Experimentally, MgAl2C2 (P-3m1) has a volume of 11.49 Å³/atom (298 K, diffraction). When T2-MgAl2C2 is calculated with PET-OMat-S (machine-learned potential), the cell volume per atom is 11.5 Å3/atom. When Co2FeAl (space group Fm-3m) (-2% biaxial strain in the (001) plane) is calculated with HSE, the cell volume per atom is 11.2 Å3/atom. We ran r²SCAN on FeNi7 (space group Fm-3m) and found that its cell volume per atom is 10.7 Å3/atom. In the lab, TiTe2 (P-3m1) shows a volume of 26.76 Å³/atom (diffraction). We ran r²SCAN on titanium ditelluride (space group Fd-3m, #227) and found that its cell volume per atom is 28.5 Å3/atom. In experiments on unstrained CuS (P63/mmc), the volume is 16.97 Å³/atom (diffraction). When copper(II) sulfide (space group P6_3mc, #186) (under biaxial strain of -2.4% in the (0001) plane) is calculated with r²SCAN+D3(BJ)-ATM, the cell volume per atom is 16.7 Å3/atom. In the lab, unstrained GeO2 (P42/mnm) shows a volume of 9.26 Å³/atom (diffraction). When rutile GeO2 (space group P42/mnm) (-2% uniaxial strain along [001]) is calculated with AM05, the cell volume per atom is 9.4 Å3/atom. We ran PET-OMAD-S (machine-learned potential) on Pt2InSn (space group P4/mmm, #123) and found that its cell volume per atom is 17.9 Å3/atom. When Zr3TiN4 (space group Pmm2) is calculated with AM05, the cell volume per atom is 11.2 Å3/atom. We ran SCAN+rVV10 on NbMoS3Se (space group P3m1, #156) (+0.75% axial strain in the [11-20] direction) and found that its cell volume per atom is 19.4 Å3/atom. We ran optB88-vdW on LuScTe (space group P4/nmm, #129) and found that its cell volume per atom is 24.2 Å3/atom. When Na2Ag2Al (space group Immm, #71) is calculated with HSE, the cell volume per atom is 23.8 Å3/atom. We ran rVV10 on ordered Sn0.6Ge0.4Se2 (space group P-3m1, #164) and found that its cell volume per atom is 25.4 Å3/atom. When In2SSe2 (space group Imm2, #44) is calculated with PET-OMAD-S (machine-learned potential), the cell volume per atom is 27.6 Å3/atom. We ran MS-B86bl on AgSn2 (space group Fm-3m) (-1.6% biaxial strain in the (111) plane) and found that its cell volume per atom is 25.3 Å3/atom. We ran optB86b-vdW on NbNiAl2 (space group Pmmn) and found that its cell volume per atom is 14.7 Å3/atom. We ran r²SCAN+D3(BJ) on thionyl chloride (space group P2_1/m, #11) (at p = 2 GPa) and found that its cell volume per atom is 20.9 Å3/atom.